DFT results

rhombohedral AgAl4Cu3O8 in R-3m, rhombohedral; HSE; conduction-band effective mass: 0.64 m_0
Ge2S3H2 in R-3, -0.75% biaxial strain in the (0001) plane; GW (G0W0 from r2SCAN); calculated direct gap Eg,dir: 4.705 eV
hexagonal AlHfTi6 in P-6m2, hexagonal; r²SCAN; E_form: -0.1 eV atom⁻¹
Zr2V2SSe7 in P3m1; rev-vdW-DF2; E_form: -0.9 eV atom⁻¹
ε-Bi2O3 in Pccn, -3.6% biaxial strain in the (001) plane, other dimensions held; LDA; calculated direct gap Eg,dir: 1.901 eV [experimental value: unstrained Bi2O3 (β, tetragonal, P-421c): band gap 2.58 eV]
Li2ZnTi3O8 in P213, +0.8% biaxial strain in the (001) plane; r²SCAN; static k value: 31 [experimental value: unstrained Li2ZnTi3O8 (alloy, P4332): static permittivity 25.6 (microwave dielectric measurement)]
trigonal Au3BiIn in P3m1, trigonal, +3% isotropic strain within the (0001) plane; OFR2 (remark: doubtful); energy difference ΔE with respect to the unstrained lattice: 12.54 meV per atom
Ba2SnTiO6 in Fm-3m, -1.5% uniaxial strain along [110]; GGA-PBEsol; volume: 13 A^3/atom
trigonal Al2As5In4N in P3m1, trigonal, P = 3 GPa; r²SCAN; calculated bandgap energy: 0.0 eV
tetragonal Mn2Mo3Ni3Pt2 in P4/mmm, tetragonal; GGA-PBEsol; volume: 13 A^3/atom
rhombohedral AsCuSSi in R3m, rhombohedral; vdW-DF2; volume: 22 A^3/atom
TaWS2Se2 in P-3m1; rVV10 (remark: without LO-TO splitting); maximum zone-center phonon frequency (no LO-TO splitting): 387 cm^-1